Calculated properties

When intermetallic Pd5Ag3 (Cmmm) is calculated with hybrid DFT (HSE06), the atomic volume is 15.9 Å³/atom.

When L12 Mn3Ge (Pm-3m) (-2% biaxial strain in the (001) plane) is calculated with DFT (r2SCAN), the atomic volume is 13.2 Å³/atom.

We ran hybrid DFT (HSE06) on Al2InGaPSb3 (Amm2) and found that its atomic volume is 28.3 Å³/atom.

We ran MS-B86bl on W3Ta (Pm-3n) and found that its atomic volume is 16.5 Å³/atom.

We ran MACE-MPA-0 (machine-learned potential) on intermetallic Cr3MnAl2 (P4mm) and found that its atomic volume is 12.5 Å³/atom.

When FeSi-type RuSi (+1.5% biaxial strain parallel to (001)) is calculated with hybrid DFT (HSE06), the atomic volume is 13.0 Å³/atom.

We ran AM05 on Al3InSe4 (Pm-3m) and found that its atomic volume is 21.1 Å³/atom.

When CdSnO3 (P21/m) (-0.75% uniaxial strain along [010]) is calculated with DFT (r2SCAN), the atomic volume is 14.9 Å³/atom.

We ran DFT-PBEsol on intermetallic V4Nb (R-3m) (at a pressure of 12 GPa) and found that its atomic volume is 13.1 Å³/atom.

We ran PET-MAD-S 1.6 (machine-learned potential) on scandium aluminum fluoride (Sc2AlF9) (P-3m1) (-0.8% biaxial strain parallel to (0001)) and found that its atomic volume is 14.6 Å³/atom.

Experimentally, KNbO3 (P4mm) has a volume of 12.98 Å³/atom (diffraction). We ran DFT (r2SCAN) on rhombohedral KNbO3 and found that its atomic volume is 13.0 Å³/atom.

In experiments on SnSe2 (P-3m1), the volume is 25.64 Å³/atom (diffraction). We ran DFT (r2SCAN) on tin selenide (SnSe2) (C222_1) and found that its atomic volume is 35.9 Å³/atom.

We ran r²SCAN+D3(BJ) on Sn2TiS3Se3 (P3m1) and found that its atomic volume is 23.4 Å³/atom.

When aluminum tin antimonide (Al4SnSb) (P4/mmm) is calculated with HISS+SOC, the atomic volume is 22.9 Å³/atom.

We ran DFT (LDA) on Ti2InN (C2/m) and found that its atomic volume is 13.7 Å³/atom.

When ordered MgS0.25Te0.75 (Cm) is calculated with hybrid DFT (HSE06), the atomic volume is 30.6 Å³/atom.